Computed values

Calculations on Hg3S3TeZn in R3m with r²SCAN yield an a of 8.351 angstrom, a cell parameter along the c axis of 10.50 angstrom, a crystal density of 6.997 g/cm^3, a mean nearest-neighbour distance of 2.452 angstrom and a S–neighbour distance averaged over the 4 closest atoms of 2.543 angstrom. With r²SCAN, we obtain for Pb4SSe2Te in C2/m an a of 14.59 angstrom, a cell length b of 4.395 angstrom, a cell parameter along the c axis of 7.595 angstrom, a crystal density of 7.934 g/cm^3, a mean nearest-neighbour distance of 3.071 angstrom and an angle between the a and c axes of the conventional cell of 99.84 deg. Calculations on CN in Pnnm (-3% (010) biaxial strain) with HSE06 yield an a of 3.795 angstrom, a cell length b of 5.356 angstrom, a cell parameter along the c axis of 2.286 angstrom, a crystal density of 3.720 g/cm^3, a mean nearest-neighbour distance of 1.394 angstrom and a minimum first-shell distance around C of 1.394 angstrom. In experiments on CN (Pnnm), a = 3.935 Å (single crystal, synchrotron single-crystal XRD, on the paper's own axes). Calculations on potassium magnesium copper sulfide (KMgCuS2) in P2/c with r²SCAN yield an a of 7.121 angstrom, a cell length b of 5.380 angstrom, a cell parameter along the c axis of 6.437 angstrom, a crystal density of 2.687 g/cm^3, a mean nearest-neighbour distance of 2.429 angstrom and an angle between the a and c axes of the conventional cell of 106.8 deg. With r²SCAN, we obtain for Cu3PS4 in Pmn2_1 (+0.8% (001) biaxial strain) an a of 7.279 angstrom, a cell length b of 6.341 angstrom, a cell parameter along the c axis of 6.011 angstrom, a crystal density of 4.188 g/cm^3, a mean nearest-neighbour distance of 2.160 angstrom and a minimum first-shell distance around S of 2.085 angstrom. As measured, Cu3PS4 (Pmn21) has a = 7.282, b = 6.339, c = 6.075 Å (diffraction, on the paper's own axes). With GGA-PBEsol, we obtain for scheelite O4SrW in I4_1/a an a of 5.419 angstrom, a cell parameter along the c axis of 11.84 angstrom, a crystal density of 6.408 g/cm^3, a mean nearest-neighbour distance of 1.925 angstrom and a shortest interatomic distance involving W of 1.798 angstrom. As measured, it has a = 5.4, c = 11.91 Å (scheelite type) and a density of 6.372 g/cm³ (tetragonal, X-ray). With r²SCAN, we obtain for strontium calcium oxide (SrCaO2) in P4/mmm (pressurized to 8 GPa) an a of 3.464 angstrom, a cell parameter along the c axis of 4.895 angstrom, a crystal density of 4.515 g/cm^3, a mean nearest-neighbour distance of 2.447 angstrom, a minimum first-shell distance around O of 2.447 angstrom and a longest O bond length in the first coordination shell of 2.449 angstrom. With r²SCAN, we obtain for intermetallic Pd5PtAg2 in P2/m an a of 4.807 angstrom, a cell length b of 2.789 angstrom, a cell parameter along the c axis of 9.364 angstrom, a crystal density of 12.67 g/cm^3, a mean nearest-neighbour distance of 2.778 angstrom and an angle between the a and c axes of the conventional cell of 100.2 deg.